Within HISS, Al3CdN (Pm-3m) (remark: doubtful) is found to have a mean density of states in a window of roughly ±0.2 eV centred on E_F of 0.283 states/eV per atom. Within PBEsol, AgPd2Sc (P4/mmm) is found to have an elastic stiffness constant C13 of 126.2 GPa, an elastic stiffness constant C33 of 213.6 GPa, an elastic stiffness constant C44 of 75.50 GPa, a VRH Poisson's ratio of 0.322, a longitudinal acoustic velocity (polycrystalline average) of 4.931 km/s and a v_t (polycrystal) of 2.529 km/s. Zr2GaSb3 (P-4m2) (+3.6% shear strain between [100] and [001]) was studied in HISS+SOC, where its calculated bandgap equals 0.00 eV. In the lab, GeS2 (I-42d) shows a volume of 22.88 Å³/atom (diffraction). GeS2 (germanium disulphide) (P42/nmc) was studied in r2SCAN+D3(BJ), where its volume equals 22.1 Å3/atom. Within PBEsol, AlCuPdIr (F-43m) (-1% [110] uniaxial strain) is found to have a volume of 13.2 Å3/atom. Within MACE-MPA-0 (machine-learned potential), AlZnAgSe3 (Cm) is found to have a K_0 of 52 GPa. Within PBEsol, ordered Ta0.5Nb0.5Ru2Co (I4/mmm) is found to have a volume of 13.4 Å3/atom. Ag3NaCl3Br (P4/mmm) was studied in r2SCAN+D3(BJ)-ATM, where its ε_s equals 10.4. Within LDA, ordered AgGaS0.5Se1.5 (C2) (+1.6% isotropic strain within the (001) plane) is found to have a volume of 22.8 Å3/atom. In experiments on LuTaO4 (P2/c), the volume is 11.92 Å³/atom (diffraction). M-type LuTaO4 (C2/c) was studied in PBEsol, where its volume equals 11.8 Å3/atom. AlHg2KS4 (I222) was studied in HSE06, where its calculated bandgap equals 2.63 eV. AlInZnS4 (I-4) was studied in PBEsol, where its frequency of the lowest Γ-point optical mode (negative values denote imaginary frequencies) equals 88.77 cm^-1, its average high-frequency dielectric constant equals 5.842, its n_avg (long-wavelength limit, mean over directions) equals 2.417 and its birefringence n_∥ − n_⊥ relative to the optic axis equals -0.013.